Simulation summary

- wurtzite aluminum antimonide, -1.5% uniaxial strain along [0001]: HSE06@PBE theoretical electronic band gap 1.47 eV [experiment: unstrained AlSb (F-43m): band gap 1.6 eV]
- wurtzite indium antimonide, +2% biaxial strain in the (0001) plane, other dimensions held: HSEsol theoretical electronic band gap 0.00 eV [experiment: unstrained InSb (cubic, F-43m): band gap 0.18 eV (300 K)]
- titanium dioxide (TiO2) [P6_222, no. 180]: SCAN (remark: doubtful) hole conductivity effective mass (directional harmonic mean) 1.755 m₀ [experiment: TiO2 (anatase, I41/amd): hole mass 0.8 m_e (298 K)]
- Sb2SeTe2, sheet, +1.2% biaxial strain in its plane: GGA-PBEsol mean nearest-neighbour (NN) spacing 2.947 angstrom, thickness excluding van der Waals radii 7.136 angstrom, shortest Te nearest-neighbour distance 2.983 angstrom, maximum first-shell bond length around tellurium 3.140 angstrom
- double perovskite barium nickel tungstate: DFT-LDA (remark: doubtful: it includes the strain energy of another functional's geometry) E_form -2.62 eV/atom
- NaICl2 [R-3m, no. 166]: DFT-LDA (remark: doubtful: the cell is unstable against strain in DFT) elastic tensor component C11 17.59 GPa, elastic tensor component C12 31.00 GPa, elastic tensor component C13 7.57 GPa, elastic tensor component C33 30.34 GPa, elastic tensor component C44 10.38 GPa
- silica (SiO2) [P6_222, no. 180], -0.8% biaxial strain in the (10-10) plane: non-SCC DFTB (tight binding) V/N 12.9 A^3/atom [experiment: unstrained SiO2 (P6222): volume 13.23 Å³/atom (diffraction)]
- GeSi2N4 [Pm]: HSE06@PBE theoretical electronic band gap 5.00 eV
- FeRuBi2O6 [Cm, no. 8]: HSE largest atomic spin magnetic moment 4.191 μ_B
- AlGaIn2S6 [Cm, no. 8]: GGA-PBEsol (remark: doubtful: the result may have an error that comes from the set-up or the analysis) first-shell ⟨d⟩ at the S site 2.496 angstrom
- Ca2NH [P-3m1], +1.5% shear strain between [11-20] and [1-100]: GGA-PBE (remark: doubtful) lowest zone-centre optic mode frequency (negative when imaginary) 158.4 cm⁻¹
- PdPtSi2 [Pmn2_1, no. 31]: GGA-PBEsol unit-cell parameter a 3.559 angstrom, lattice parameter b 5.544 angstrom, lattice parameter c 5.967 angstrom, D_calc 10.09 g/cm^3, mean nearest-neighbour (NN) spacing 2.423 angstrom, shortest Pt nearest-neighbour distance 2.432 angstrom
- MoSiC2 [P3m1, no. 156]: PET-OMat-S (machine-learned potential) E_form 0.28 eV/atom
- Cu2CaO2 [I4_1/amd, no. 141], +0.8% uniaxial strain along [110]: r²SCAN V/N 13.2 A^3/atom
- Mo3ReS5Se3 [P3m1], +1.6% biaxial strain in the (0001) plane, other dimensions held: DFT-LDA largest atomic spin magnetic moment 0.000 μ_B
- Cu2AgCo [P4/mmm, no. 123]: DFT-LDA theoretical electronic band gap 0.00 eV
- NdAgO2 [I4_1/amd, no. 141]: PBE+D3(BJ)+U electronic DOS g(E_F) 1.358 states/eV per atom, spin polarization near the Fermi level 98.37 %, largest atomic spin magnetic moment 2.860 μ_B
- Mg3MnGe2O8 [P21/c]: PBE+U V/N 11.6 A^3/atom
- Hg4Zn4CuCo [Cmm2, no. 35], -2.4% uniaxial strain along [100]: GGA-PBE V/N 20.5 A^3/atom
- Nb2TiN3 [I4/mmm, no. 139]: GGA-PBE unit-cell parameter a 3.091 angstrom, lattice parameter c 13.09 angstrom, D_calc 7.323 g/cm^3, mean nearest-neighbour (NN) spacing 2.149 angstrom, shortest N nearest-neighbour distance 2.111 angstrom, maximum first-shell bond length around nitrogen 2.232 angstrom
- cadmium tetraphosphide (CdP4) [P2_1/c, no. 14]: AM05 (remark: doubtful: it includes the strain energy of another functional's geometry) E_form -0.08 eV/atom
- SnPtSe2S2, sheet: GLLB-SC theoretical electronic band gap 1.36 eV
- BiSbTe3 [P2_1/m, no. 11], +1% biaxial strain in the (001) plane: MACE-MPA-0+D3(BJ) (machine-learned potential) strain energy 1.043 meV atom⁻¹, mean in-plane stress σ_∥ (positive = tensile) 0.500 GPa
- ZnMgO2 [Pmn2_1, no. 31], +1.6% biaxial strain in the (001) plane: GGA-PBE V/N 12.5 A^3/atom